TlCu2TaS4 in Ama2
functional: HSEsol
calculated smallest direct gap: 2.581 eV

In3Ga4AlSe8 in P3m1, -1% uniaxial strain along [1-100]
functional: HSE06@PBE
calculated smallest direct gap: 1.381 eV

GeBi₂STe₃ in No. 44
functional: mBJ
calculated smallest direct gap: 0.239 eV

LaScB₂O₆ in No. 148
functional: PBE0
calculated smallest direct gap: 7.500 eV

cadmium hafnate (CdHfO₃) in No. 155
functional: HSE06@PBE
calculated smallest direct gap: 4.008 eV

aluminum nitride (AlN) in No. 187
functional: HSE06 hybrid DFT
calculated smallest direct gap: 2.690 eV
experiment: AlN (F-43m): smallest direct gap = 5.93 eV (film, spectroscopic ellipsometry)

ordered In₀.₅Ga₀.₅Se, 2D form, constrained to the InGaS₂ lattice
functional: r2SCAN meta-GGA
calculated smallest direct gap: 2.241 eV

lead bismuth telluride (PbBi₄Te₇) in No. 164
functional: rev-vdW-DF2
calculated smallest direct gap: 0.341 eV
experiment: band gap = 0.2 eV

HfSSe in No. 156, under biaxial strain of +2% in the (0001) plane, other dimensions fixed
functional: GW (G0W0 from PBE)
calculated smallest direct gap: 2.551 eV

barium cadmium iron hydride (BaCdFeH₆) in No. 216
functional: HSE06 hybrid DFT
calculated smallest direct gap: 3.022 eV

hafnium platinum silicide (HfPtSi) in No. 216, at 16 GPa
functional: GW (G0W0 from PBE)
calculated smallest direct gap: 2.794 eV

Li6CdCl8 in Fm-3m
functional: DFT (PBE)
calculated smallest direct gap: 4.161 eV

ordered Mo₀.₅W₀.₅O₃ in No. 99, ε_[110] = -1.2%, uniaxial
functional: HSE06@PBE
remark: doubtful: the cells may differ in a second way, such as a distortion that only some of them made, so their differences needn't come from the stated change
calculated smallest direct gap: 1.369 eV

bismuth telluride (Bi₂Te₃) in No. 166, +1.6% (0001) biaxial strain
functional: DFT (PBE)
calculated smallest direct gap: 0.169 eV
experiment: unstrained Bi2Te3 (R-3m): smallest direct gap = 0.18 eV

zinc-blende hafnium carbide in No. 216
functional: GW (G0W0 from PBE)
remark: doubtful: the step to a band edge, which was taken from another method's bands, may not hold here
calculated smallest direct gap: 0.483 eV

KSbS₂ in No. 166
functional: DFT (PBE)
calculated smallest direct gap: 1.404 eV
experiment: KSbS2 (C2/c): band gap = 1.67 eV (polycrystal, 300 K, database entry flagged as not calculated)